First-principles data

hybrid DFT (HSE06) predicts that Cs2NbBr4F2 in C2/m, no. 12 has a largest magnitude of the magnetisation integrated over one Nb-centred atomic sphere of 0.42 μB.
DFT (r2SCAN) predicts that AgCd3Hf3F20 in P6_3/m, no. 176 has an Ag 4d orbital occupancy per atom of 9.3, a VBM-referenced center of mass of the occupied Ag 4d partial DOS of -1.67 eV, a Cd 4d orbital occupancy per atom of 10, a VBM-referenced center of mass of the occupied Cd 4d partial DOS of -5.21 eV, a Hf 5d orbital occupancy per atom of 1.4 and a VBM-referenced center of mass of the occupied Hf 5d partial DOS of -3.88 eV.
DFT (r2SCAN) predicts that LaNi2Sn in Pmma, no. 51 has a La 5d contribution to N(E_F) in states per eV per La atom of 0.64, a La 4f contribution to N(E_F) in states per eV per La atom of 0.086, a Ni 3d contribution to N(E_F) in states per eV per Ni atom of 0.68, a Sn 5s contribution to N(E_F) in states per eV per Sn atom of 0.039 and a Sn 5p contribution to N(E_F) in states per eV per Sn atom of 0.62.
DFT (r2SCAN) gives CsAu3Si in C2/m, no. 12 a 450 nm reflectance of 39 %, a 550 nm reflectance of 38 %, a 633 nm reflectance of 38 % and a 650 nm reflectance of 38 %.
r²SCAN+rVV10 predicts that CdSb2F8 in C2/m, no. 12 has a formation energy of -2.49 eV per atom.
r²SCAN+rVV10 gives C4H6N4O in P2_1/c, no. 14 a mean atomic volume of 9.2 Å3/atom. Measurements on it find a volume of 9.59 Å³/atom (123 K, diffraction).
r²SCAN+U predicts that CsK2PuO5 in Immm, no. 71 has a Pu–O nearest-neighbor distance of 1.93 Å, a K–O nearest-neighbor distance of 2.71 Å and a Cs–O nearest-neighbor distance of 3.22 Å.
DFT (r2SCAN) predicts that Ba2Au4Zn3Al in P-4m2, no. 115 has a 450 nm reflectance of 66 %, a 550 nm reflectance of 61 %, a 633 nm reflectance of 66 % and a 650 nm reflectance of 67 %.